{"formula": "Sr16Nb7VO24N8", "sg": "Amm2", "xc": "r2SCAN", "theoretical density [g/cm3]": 5.26, "formation energy with respect to competing phases [meV atom⁻¹]": 7, "cohesion energy [eV/atom]": 5.97}
{"formula": "CsCrV₂O₇", "sg": "P2/c, No. 13", "xc": "r2SCAN+rVV10", "B0 [GPa]": 76}
{"formula": "Li₂Ga₇", "sg": "Cm, No. 8", "xc": "r2SCAN+rVV10", "formation energy from the elements [eV/atom]": -0.2}
{"formula": "HfTi₃(202̄1) surface", "sg": "P6₃/mmc, No. 194", "xc": "r2SCAN+rVV10", "E_surf [J/m2]": 2.3}
{"formula": "Tl₂₄MgZn₇Cl₄₀(110) surface", "sg": "I4̄m2, No. 119", "xc": "r2SCAN", "E_surf [J/m2]": 0.1}
{"formula": "B2CS", "sg": "I-42d", "case": "Be on B's site", "xc": "a hydrogen-like model (on r2SCAN+rVV10's band mass)", "remark": "a hydrogen-like estimate", "acceptor ionization energy [eV]": 0.07, "trap depth of the deepest defect level, relative to the nearest band edge [eV]": 0.07}
{"formula": "KPt₂Se₃", "sg": "P3̄m1, No. 164", "case": "neutral selenium vacancy (V_Se), Se-rich regime", "xc": "r2SCAN", "defect formation energy [eV]": 2.8}
{"formula": "LaI₂F", "sg": "P6₃/mmc, No. 194", "xc": "r2SCAN+rVV10", "shear modulus G [GPa]": 14, "Young's modulus (Y) [GPa]": 36}
{"formula": "KCrO₂", "sg": "P6₃/mmc, No. 194", "xc": "r2SCAN+rVV10", "formation energy from the elements [eV/atom]": -2.2}
{"formula": "MgCdZn₂Se₄", "sg": "I4̄, No. 82", "xc": "r2SCAN+rVV10", "formation energy from the elements [eV/atom]": -0.9}
{"formula": "ThPtGa₃", "sg": "I4mm, No. 107", "xc": "r2SCAN+rVV10", "formation energy from the elements [eV/atom]": -0.9}
{"formula": "AgSbS", "sg": "Pnma", "xc": "r2SCAN", "average volume per atom [Å3/atom]": 27}
{"formula": "CuCdGaS₃", "sg": "Cc, No. 9", "xc": "HSE06", "theoretical energy gap [eV]": 1.7}
{"formula": "Bi(TeO₃)I", "sg": "P2₁/c, No. 14", "xc": "HSE06+D3", "average volume per atom [Å3/atom]": 20, "experiment": "Bi(TeO3)I (P4/nmm): volume 19.68 Å³/atom (293 K, diffraction)"}
{"formula": "Ca₃Pd₂(101̄0) surface", "sg": "R3̄, No. 148", "xc": "r2SCAN+rVV10", "E_surf [J/m2]": 0.9}
{"formula": "La₂CrO₆", "sg": "C2/c, No. 15", "xc": "HSE06", "remark": "without LO-TO splitting", "ω_max(Γ) [cm-1]": 985, "experiment": "highest zone-centre phonon 921 cm⁻¹ (powder, Raman)"}
{"formula": "In27SbP26", "sg": "F-43m", "xc": "r2SCAN+rVV10", "theoretical density [g/cm3]": 4.80, "formation energy with respect to competing phases [meV atom⁻¹]": 7, "cohesion energy [eV/atom]": 3.42}
{"formula": "ZrCu", "sg": "P21/m", "xc": "r2SCAN", "theoretical density [g/cm3]": 7.37, "formation energy with respect to competing phases [meV atom⁻¹]": 30, "cohesion energy [eV/atom]": 4.93, "electronic density of states at the Fermi level N(EF) [per eV per atom]": 0.84, "experiment": "ZrCu (amorphous, metallic glass): density 7.33 g/cm³"}
{"formula": "In3AsSe6", "sg": "P-1", "xc": "HSE06", "theoretical minimum direct band gap [eV]": 1.95}
{"formula": "LaNi2In", "sg": "Pmma", "case": "(001) surface", "xc": "r2SCAN", "remark": "on (001), O next to La, H to In and La", "r²SCAN barrier height ΔE‡ for dissociating adsorbed H₂O [eV]": 0.53, "r²SCAN transition state energy for dissociative chemisorption of H₂O [eV]": -0.116}
{"formula": "Sr4PI5", "sg": "C2/m", "case": "temperature: 300", "xc": "self-consistent phonons (a learned potential corrected by r2SCAN, on DFT's structure as the potential relaxed it when warm)", "SCPH stabilisation temperature with a machine-learned force field corrected to the r2SCAN level [K]": 0.0, "anharmonicity score at 300 K for classical nuclei from SCPH with an r²SCAN-corrected ML potential": 0.25}
{"formula": "LaMg₆Ag₄", "sg": "P6̄m2, No. 187", "xc": "r2SCAN", "magnetic moment [μ_B/atom]": 0.0}
{"formula": "W5Si3-type Cr₅Si₃(112) surface", "case": "non-spin-polarized", "xc": "PBEsol", "E_surf [J/m2]": 2.8}
{"formula": "ZrTi₂", "sg": "P6/mmm, No. 191", "xc": "r2SCAN", "theoretical density [g/cm3]": 5.27, "formation energy with respect to competing phases [meV atom⁻¹]": 32, "cohesion energy [eV/atom]": 4.97, "electronic density of states at the Fermi level N(EF) [per eV per atom]": 0.80}